First-principles data

r2SCAN run on CsAg₂BiS₃ (space group P2₁/c, monoclinic) finished: calculated band gap = 1.35 eV
r2SCAN run on Pb2Mg(BO3)2 (space group C2/c) finished: D_calc = 7.03 g/cm3, formation energy ΔE_cp relative to the most competing phases = 30 meV/atom, E_coh = 5.56 eV per atom
r2SCAN run on Ta₃VCr₇Al (101̄3) (space group P3m1, trigonal), non-spin-polarized finished: surface energy per unit area = 3.19 J m⁻²
r2SCAN+rVV10 run on Nd₅InTe₄ (space group I4/m, tetragonal) finished: atomic volume = 32.1 Å³ per atom
HSE06+D3 run on Ag2BeSiTe4 (space group I-42m) finished: calculated minimum direct band gap = 1.03 eV, D_calc = 5.94 g/cm3
r2SCAN+rVV10 run on SrAg (space group P6₃/mmc, hexagonal) finished: atomic volume = 35.9 Å³ per atom; vs observed: SrAg (Pnma): volume = 31.64 Å³/atom (diffraction)
r2SCAN+rVV10 run on Hg₃In₂Te₆ (space group C2, monoclinic) finished: D_calc = 6.95 g/cm3, formation energy ΔE_cp relative to the most competing phases = 2 meV/atom, E_coh = 2.35 eV per atom
r2SCAN (on a learned potential's structures, which DFT didn't relax again where its forces were small, with any size correction from that potential's own relaxations) run on Zr₃WN₆ (space group Ia3̄, cubic), ion: Cu, by: interstitial, directions: 1 (remark: here with no correction for the supercell's size) finished: copper interstitial migration energy along the most favorable pathway = 0.697 eV
r2SCAN run on TcFe₁₂ (134̄1) (space group R3̄, rhombohedral) finished: electron work function = 4.84 eV
r2SCAN run on BaPtP (space group P2₁3, cubic) finished: D_calc = 8.52 g/cm3, formation energy ΔE_cp relative to the most competing phases = -141 meV/atom, E_coh = 4.95 eV per atom, D(E_F) = 0.31 per eV per atom
r2SCAN, without spin-orbit coupling, over all directions run on CsSmO₂ (space group P6₃/mmc, hexagonal) finished: electron band mass = 0.50 m_e
r2SCAN run on ZnGaAlTe4 (space group I-4) finished: ΔH_f = -0.52 eV per atom
r2SCAN run on GdH2 (space group Fm-3m), interstitial C finished: binding energy E_b of one inserted C atom = -1.16 eV, volume occupied by a single inserted C atom = 6.9 Å³, change in total magnetization of the cell upon insertion of one C atom = 0.00 μ_B
r2SCAN+rVV10 run on BiSb15Br48 (space group Cm), (021) surface finished: surface energy per unit area = 0.18 J m⁻²
r2SCAN run on Mn₂Pd₇Sn₃ (101) (space group I4/mmm, tetragonal) finished: surface energy per unit area = 1.23 J m⁻²
r2SCAN+rVV10 run on Y6Al3O (space group Cmc21) finished: elongation of the Wulff shape = 1.02, flatness of the minimum-surface-energy crystal shape = 1.05, percentage of total facet area from the dominant form in the equilibrium morphology = 19 %, weighted surface energy of the Wulff shape = 1.218 J m⁻², formation energy ΔE_f for a 5 nm crystallite = -0.628 eV per atom, sphericity of the equilibrium crystal shape = 0.97
r2SCAN run on Cs₃LaF₆ (space group P2₁/c, monoclinic) finished: net spin moment = 0.00 Bohr magnetons per atom
r2SCAN run on PtAs₂ (space group Pa3̄, cubic) finished: ΔH_f = -0.59 eV per atom; vs observed: formation enthalpy = -176 kJ/mol (give or take 0.051, at 298 K, from decomposition pressures by torsion effusion)
r2SCAN run on SiTe₃ (space group P2₁/c, monoclinic) finished: net spin moment = 0.00 Bohr magnetons per atom
r2SCAN run on Mg36FeIr17 (space group P4/mmm), (001) surface finished: surface energy per unit area = 0.59 J m⁻²
HSE06 run on BaGa2O4 (space group P21/c) finished: calculated band gap = 5.03 eV
the study of doping limits (r2SCAN, against HSE06's band edges) run on CuGa3P2Se2 (space group P-4m2) finished: E_C − E_F at the n-type doping limit = 0.68 eV, Fermi-level limit for hole doping, measured upward from the top of the valence band = -0.02 eV
r2SCAN+rVV10 run on rhombohedral CrBr₃ finished: G = 13 GPa, Young modulus = 33 GPa
the study of a defect (r2SCAN+rVV10, against HSE06's band edges) run on ordered InSb₀.₁₂₅As₀.₈₇₅ (space group F4̄3m, cubic), interstitial H (Hᵢ) finished: mid-gap defect formation energy in the most favourable chemical-potential limit = 1.47 eV
r2SCAN run on Ba₂Nd₂Cu₂Ti₂O₁₁ (104) (space group P4/mmm, tetragonal) (remark: 4f levels left out) finished: E_vac − E_VBM = 5.27 eV
r2SCAN run on ErPt₇ (110) (space group Fm3̄m, cubic) finished: electron work function = 4.72 eV
r2SCAN run on Zr₂IrCu (space group Pmc2₁, orthorhombic) finished: net spin moment = 0.00 Bohr magnetons per atom
r2SCAN+rVV10 run on Bi₂OTe₂ (space group P4/nmm, tetragonal) finished: net spin moment = 0.00 Bohr magnetons per atom
HSE06 run on GeSbSe (space group C2/m) finished: calculated minimum direct band gap = 1.15 eV
r2SCAN+rVV10 run on Sc6Pt5 (space group Immm), (110) surface finished: electron work function = 3.41 eV
r2SCAN run on Ca₄RuO₆ (space group R3̄c, rhombohedral) finished: calculated minimum direct band gap = 0.54 eV
the study of a defect (r2SCAN+rVV10, against HSE06's band edges) run on uzonite (As₄S₅), interstitial Ca (Caᵢ) finished: mid-gap defect formation energy in the most favourable chemical-potential limit = 1.59 eV, interstitial formation energy at mid-gap (elemental reference) = -3.17 eV